Computed values

| crystal | space group | system | method | remark | result | measured |
|---|---|---|---|---|---|---|
| Zr6FeTeS | P-6, #174 | - | LDA | - | enthalpy of formation -0.8 eV per atom | - |
| α-Ga2O3 | R-3c | neutral Li interstitial, 40-atom cell, O-rich | LDA | doubtful: it includes the strain energy of another functional's geometry | defect formation energy 0.6 eV | - |
| ZrPtSi | Pnma | (001) surface, 7.6 Å film | PW91 | - | workfunction 3.6 eV | - |
| Nb2MoN3 | P-6m2, #187 | neutral Nb on the Mo site, simulation box of 24 atoms | PBEsol | - | average outward relaxation of the first-neighbor shell around the defect 0.007 Å; largest host-atom relaxation distance 0.010 Å | - |
| TiTaN(1 0 0) surface | Cmmm, #65 | 10.5 Å thick | PBE | - | density of states N(E) averaged over approximately E_F ± 0.2 eV 0.819 states/eV per atom | - |
| PbSi2N4 | I-42d | Al substituting for Pb, 1 in 4 | PBE | - | theoretical maximum bandgap in the neighbourhood of the Fermi energy 0.959 eV; theoretical HOMO-LUMO energy gap ΔE_HL 0.000 eV | - |
| CuO(1 0 1) surface | P42/mmc, #131 | 5.1 Å thick | PBE | - | mean NN distance 1.862 Å; extent of the slab's atomic coordinates along the surface normal 3.574 Å; min. internuclear distance 1.835 Å | - |
| HfSSe | P3m1, #156 | two-dimensional crystal, thickness 1 layer | MS2 | doubtful | E_vac − E_VBM 6.0 eV | - |
| ordered Mg0.5Zn0.5O(11-20) surface | R3m, #160 | 6.4 Å thick | LDA | - | γ_surf 1.4 J m-2 | - |
| LuAgV4O12 | P-1, #2 | neutral O vacancy (site 6 of 6), simulation box of 36 atoms | PBE+U | - | total spin moment m_s of the cell 2 Bohr magnetons; highest spin magnetic moment among all atomic sites 1.869 Bohr magnetons | - |
| ordered Sc0.5In0.5N | R-3m, #166 | - | PET-OMat-S (machine-learned potential) | - | enthalpy of formation -0.8 eV per atom | - |
| In5P4As | R3m | - | PBE | - | unit-cell edge length a 4.246 Å; c 52.01 Å; density 4.743 g/cm3; mean NN distance 2.588 Å; min. internuclear distance 2.579 Å | - |
| Sb2SeTe2 | Cm, #8 | two-dimensional crystal, thickness 1 layer | LDA | doubtful | EA 4.7 eV | - |
| WMoS4 | Pmma | sheet, 1 layer | HSE06@PBE | - | theoretical min. direct gap 2.352 eV | bulk Mo0.5W0.5S2 (alloy, 2H, P63/mmc): smallest direct gap = 1.94 eV (80 K, reflectance spectroscopy) |
| CsCl-type RbBr(1 1 0) surface | - | 14.4 Å thick | PBE0@PBE | - | theoretical bandgap energy 5.6 eV | bulk RbBr (rock salt, Fm-3m): band gap = 7.2 eV (mostly low-temperature values) |
| InBi | P4/nmm, #129 | at a (001) biaxial strain of +0.5% | AM05 | - | density of states N(E) averaged over approximately E_F ± 0.4 eV 0.370 states/eV per atom | - |
| CSi9 | I-4m2, #119 | neutral C vacancy, C-rich environment, 50 atoms per supercell | PBE | - | defect formation energy 0.2 eV | - |
| FeSi-type OsSi | P213 | (001) surface, 9.6 Å film | PBE | - | γ_surf 2.7 J m-2 | - |
| SnPtS4 | P2/m, #10 | two-dimensional crystal, thickness 1 layer | HSE06@PBE | - | EA 4.6 eV | - |
| WGeSi | - | (001) film, about 12 Å thick ({110} on the underlying tetragonal axes) | PBE | - | workfunction 4.3 eV | - |
| Ag | C2/m, #12 | neutral monovacancy (site 1 of 2), 27-atom supercell, elemental reference states | r²SCAN | doubtful | defect formation energy 0.8 eV | - |
| ordered Ge0.25Si0.75 | Pmma, #51 | Ga atom occupying a Si lattice site (site 3 of 3), 1/24 substitution | r²SCAN | - | theoretical maximum bandgap in the neighbourhood of the Fermi energy 0.463 eV; theoretical HOMO-LUMO energy gap ΔE_HL 0.000 eV | - |
| Mg3ZnO4 | C2/m | - | PBEsol | - | unit-cell edge length a 9.906 Å; unit cell dimension b 2.992 Å; c 5.175 Å; density 4.448 g/cm3; mean NN distance 2.105 Å; β angle of the conventional unit cell 100.0 ° | - |
| CoWP | Pnma, #62 | - | PBE | - | unit-cell edge length a 5.790 Å; unit cell dimension b 3.759 Å; c 6.754 Å; density 12.37 g/cm3; mean NN distance 2.256 Å; min. internuclear distance 2.192 Å | - |
| WC-type NbN(11-20) surface | P-6m2, #187 | 8.9 Å thick | PBE | - | workfunction 4.1 eV | NbN (phase not stated): work function = 3.92 eV |
| CdMgBr2I2 | Pmm2 | - | PBE0@PBE | - | theoretical maximum bandgap in the neighbourhood of the Fermi energy 3.974 eV; theoretical HOMO-LUMO energy gap ΔE_HL 3.974 eV | - |
| ordered Hg0.5Zn0.5Se | P63mc, #186 | - | HSE06 | - | theoretical min. direct gap 0.843 eV | - |
| SnSiO4 | Pmn21 | (100) surface, 5.9 Å film | HSE06@PBE | - | EA 5.8 eV | - |
| NbWMo2S8 | P-6m2, #187 | - | r2SCAN+D3(BJ) | - | density of states N(E) averaged over approximately E_F ± 0.4 eV 0.185 states/eV per atom | - |
| tetragonal GeO2 | - | neutral O vacancy, simulation box of 24 atoms | HSE06@PBE | - | theoretical maximum bandgap in the neighbourhood of the Fermi energy 2.115 eV; theoretical HOMO-LUMO energy gap ΔE_HL 2.115 eV | undoped GeO2 (rutile, P42/mnm): band gap = 4.68 eV |
| Mg2CdZnTe2O2 | Pm | - | HSE03 | - | theoretical bandgap energy 0.3 eV | - |
| HfZrCN(1 1 0) surface | P4/mmm, #123 | 6.9 Å thick | SevenNet-0 (machine-learned potential) | - | γ_surf 1.5 J m-2 | - |